DFT results

Q: What does r2SCAN+D3(BJ)-ATM give for Pd$_{2}$Ga$_{2}$Ge (#164)?
A: The density of states N(E) averaged over approximately E$_{F}$ ± 0.2 eV is 0.253 states/eV per atom.

Q: What does DFT (LDA) give for LaPd2Al3 (P6/mmm)?
A: The density of states N(E) averaged over approximately E$_{F}$ ± 0.2 eV is 0.471 states/eV per atom.

Task: estimate the vdW-DF2 result for Al$_{3}$Si (#221) (remark: doubtful).
Answer: density of states N(E) averaged over approximately E$_{F}$ ± 0.2 eV 0.453 states/eV per atom and ⟨v$_{F}$⟩ 9.797 10⁵ m/s

Task: estimate the MS-PBEl result for rutile niobium dioxide (in the unit cell of MoO$_{2}$).
Answer: density of states N(E) averaged over approximately E$_{F}$ ± 0.2 eV 0.794 states/eV per atom

Task: estimate the rVV10+SOC result for Cd$_{2}$Au$_{3}$Si (#166) (in the unit cell of Cd$_{2}$Ni$_{3}$Si).
Answer: density of states N(E) averaged over approximately E$_{F}$ ± 0.2 eV 0.178 states/eV per atom

Task: estimate the DFT-HSE06 result for CaAg$_{5}$In (#119).
Answer: density of states N(E) averaged over approximately E$_{F}$ ± 0.2 eV 0.313 states/eV per atom

Task: estimate the DFT-PBEsol result for BaSrNi$_{4}$ (#71) (remark: doubtful: the average over energy may be far from the value at the Fermi level itself, and can even change the other way).
Answer: density of states N(E) averaged over approximately E$_{F}$ ± 0.2 eV 1.279 states/eV per atom

Task: estimate the BEEF-vdW result for V$_{4}$CN (#164) (in the unit cell of Ta$_{4}$CN).
Answer: density of states N(E) averaged over approximately E$_{F}$ ± 0.2 eV 0.887 states/eV per atom

Q: What does MS2 give for CdRuPdIn (#216) (in the unit cell of MgRuPdIn)?
A: The density of states N(E) averaged over approximately E$_{F}$ ± 0.2 eV is 0.409 states/eV per atom and the ⟨v$_{F}$⟩ is 5.503 10⁵ m/s.

Task: estimate the WC result for ScCu5 (F-43m).
Answer: density of states N(E) averaged over approximately E$_{F}$ ± 0.2 eV 0.605 states/eV per atom

Q: What does r2SCAN+rVV10 give for LaAuSi$_{2}$ (#166) (in the unit cell of LaRhSi$_{2}$)?
A: The density of states N(E) averaged over approximately E$_{F}$ ± 0.2 eV is 0.141 states/eV per atom.

Q: What does rSCAN give for MgCuPd$_{2}$ (#123) (remark: doubtful)?
A: The density of states N(E) averaged over approximately E$_{F}$ ± 0.2 eV is 0.270 states/eV per atom.

Q: What does mBEEF give for CSi3 (Fmm2)?
A: The density of states N(E) averaged over approximately E$_{F}$ ± 0.2 eV is 0.051 states/eV per atom.

Task: estimate the LAK result for Zn$_{3}$Ag$_{3}$Al$_{2}$ (#189).
Answer: density of states N(E) averaged over approximately E$_{F}$ ± 0.2 eV 0.310 states/eV per atom

Q: What does BEEF-vdW give for Rh$_{2}$ZnIn (#123)?
A: The density of states N(E) averaged over approximately E$_{F}$ ± 0.2 eV is 0.356 states/eV per atom and the ⟨v$_{F}$⟩ is 5.608 10⁵ m/s.

Q: What does DFT (LDA) give for manganese monogermanide (#191) (in the unit cell of MnSn)?
A: The density of states N(E) averaged over approximately E$_{F}$ ± 0.2 eV is 0.620 states/eV per atom, the DOS spin polarization near E$_{F}$ is -22.51 % and the maximum site-projected spin moment is 2.175 Bohr magnetons.
Experiment gives MnGe (P213) an ordered moment of 1.81 μB (for Mn, in a model of a helix of constant moment, at 1.8 K, by neutron diffraction, on a powder).